r2SCAN run on monoclinic C6Nb3TaTi2(100) surface (C2/m), slab thickness = 9.3 Å finished: calculated VBM–CBM gap = 0.00 eV
HISS run on triclinic C2CuF6O6S2 (P-1), two-dimensional (2D) nanosheet, 2-layer finished: calculated VBM–CBM gap = 5.19 eV
HSE06+D3(BJ) run on monoclinic InSSb (C2/m) finished: calculated maximum bandgap in the neighbourhood of the Fermi energy = 1.449 eV, calculated occupied-unoccupied gap = 1.449 eV
r2SCAN run on monoclinic Ge3O8Zn2(100) surface (C2/m), slab thickness = 4.8 Å finished: ionization energy = 6.62 eV
OFR2 run on monoclinic tripotassium hydrogen diselenate (K3HSe2O8) (C2/m) finished: cell volume per atom = 15.1 Å3/atom [measured: K3HSe2O8 (C2/c): volume 15.53 Å³/atom (diffraction)]
r2SCAN+SOC run on orthorhombic GeSi2Ti2V(010) surface (Cmmm), slab thickness = 12.8 Å finished: near-Fermi-level density of states (DOS, window half-width ≈ 0.2 eV) = 0.571 states/eV per atom
TASK run on Ba3SrNb2O9 (P-3m1), Lu substituting for Nb, 1 in 4 finished: total spin magnetic moment of the cell = 2.004 μ_B, highest spin magnetic moment among all atomic sites = 0.580 μ_B
r2SCAN+D3(BJ)-ATM run on HI2La, neutral vacancy on the La sublattice in a sheet, simulation box of 64 atoms finished: ionization energy = 6.49 eV
HSE06 run on orthorhombic Al4CoIrRh (Amm2) finished: aggregate compressional wave velocity V_P = 6.144 km s⁻¹, polycrystalline transverse sound velocity = 3.312 km s⁻¹, Debye temperature from elastic wave velocities = 456.8 K
r2SCAN run on triclinic Cu4LaS4Te4Y3 (P1) finished: cell volume per atom = 22.2 Å3/atom
PBEsol run on rhombohedral Ag3NO3Se (R3c), Ge-on-Se substitution, 1 of 4 replaced (remark: doubtful) finished: substitutional energy = -1.52 eV
HSE06 run on wolframite-type magnesium molybdate(010) surface, slab thickness = 11.4 Å finished: surface energy σ = 0.42 J/m2
PBEsol run on tetragonal CoCu2Pt (P4mm) finished: near-Fermi-level density of states (DOS, window half-width ≈ 0.2 eV) = 0.668 states/eV per atom, average Fermi velocity = 3.680 10⁵ m/s, DOS spin polarization near E_F = -43.66 %, modulus of rigidity (Hill average) = 84.82 GPa, VRH-averaged elastic modulus E = 223.5 GPa, c11 = 340.5 GPa
HISS run on MoRu4Ni3 (Pmm2) finished: near-Fermi-level density of states (DOS, window half-width ≈ 0.4 eV) = 0.669 states/eV per atom
MACE-MPA-0 (machine-learned potential) run on monoclinic AuNaSe2 (P21/c) finished: E_f = -0.50 eV per atom
PBEsol run on orthorhombic Ag3F2Se (Immm) (remark: without LO-TO splitting) finished: maximum zone-center phonon frequency (no LO-TO splitting) = 241 cm-1
r2SCAN+D3(BJ)-ATM run on monoclinic AlGa3In2Sb6 (Pm) finished: calculated maximum bandgap in the neighbourhood of the Fermi energy = 0.226 eV, calculated occupied-unoccupied gap = 0.226 eV
HSE06 run on CaYAuGe (F-43m) finished: near-Fermi-level density of states (DOS, window half-width ≈ 0.4 eV) = 0.268 states/eV per atom
PBEsol run on tetragonal As2CrCuSr(100) surface (I-4m2), slab thickness = 4.0 Å finished: work function = 4.24 eV
r2SCAN+rVV10 run on rhombohedral Fe3MoZr2 (R-3m), Y-on-Zr substitution, 1 of 12 replaced finished: near-Fermi-level density of states (DOS, window half-width ≈ 0.4 eV) = 0.706 states/eV per atom, total spin magnetic moment of the cell = 0.078 μ_B, highest spin magnetic moment among all atomic sites = 2.525 μ_B
r2SCAN run on Ba2LaTaO6 (R-3), Sb substituting for Ta, 1 in 4 (remark: doubtful: two programs disagree under PBEsol) finished: substitutional energy = 5.11 eV
optPBE-vdW run on orthorhombic AgScSe2 (P212121) finished: calculated VBM–CBM gap = 0.85 eV
HSE06 run on ZnGeO3 (Pnma), As substituting for Zn, 1 in 8 finished: calculated maximum bandgap in the neighbourhood of the Fermi energy = 2.472 eV, calculated occupied-unoccupied gap = 0.000 eV
PBEsol run on tetragonal SSiY2(001) surface (I41/amd), slab thickness = 11.3 Å finished: near-Fermi-level density of states (DOS, window half-width ≈ 0.2 eV) = 0.183 states/eV per atom